rhombohedral GdNiO₂ in R3̄m by MACE-MPA-0 (machine-learned potential) -> volume 17.1 Å³ per atom
Mg4Pt2PdAu in R-3m by HSE06 -> volume 16.1 Å³ per atom
monoclinic BeCuGaSe₃ in Cc, (001) plane strained biaxially by -0.5% by MACE-MPA-0 (machine-learned potential) -> volume 20.7 Å³ per atom
Lu6Zn4CdSi in Cmmm by r²SCAN -> volume 21.0 Å³ per atom
InAlSe2 in R-3m by PBEsol -> volume 22.8 Å³ per atom
tetragonal Co₄Cr in I4/m by MACE-MPA-0 (machine-learned potential) -> volume 10.8 Å³ per atom
rhombohedral CoPd₃ in R3̄m, at a pressure of 10 GPa by LDA -> volume 12.8 Å³ per atom
orthorhombic ordered Sr₀.₅Ca₀.₅SnO₃ in Pmn2₁ by PBEsol -> volume 12.9 Å³ per atom
monoclinic C₈H₄Cl₂N₂ in C2/c, at a pressure of 2 GPa by r2SCAN+D3(BJ)-ATM -> volume 10.7 Å³ per atom; vs measured: C8H4Cl2N2 (C2/c) at ambient pressure: volume 12.25 Å³/atom (120 K, diffraction)
rhombohedral Ni₄Sn in R3̄m by LDA -> volume 12.5 Å³ per atom
orthorhombic Ag₂CdSe₃SnTe in Amm2 by PET-OMat-S (machine-learned potential) -> volume 30.5 Å³ per atom
rhombohedral AgK₂Rb₃Sb₂ in R3̄m by HSE06 -> volume 40.0 Å³ per atom
monoclinic AlBiIn₃P₃ in Pm by PBEsol -> volume 26.8 Å³ per atom
orthorhombic Al₅Ni₂Rh₂Si₃ in Fmm2 by PET-OMat-S (machine-learned potential) -> volume 15.2 Å³ per atom
In3AlN3Sb in P3m1 by r²SCAN -> volume 18.3 Å³ per atom
MgSn2PbTe4 in P2/m by PBEsol -> volume 30.5 Å³ per atom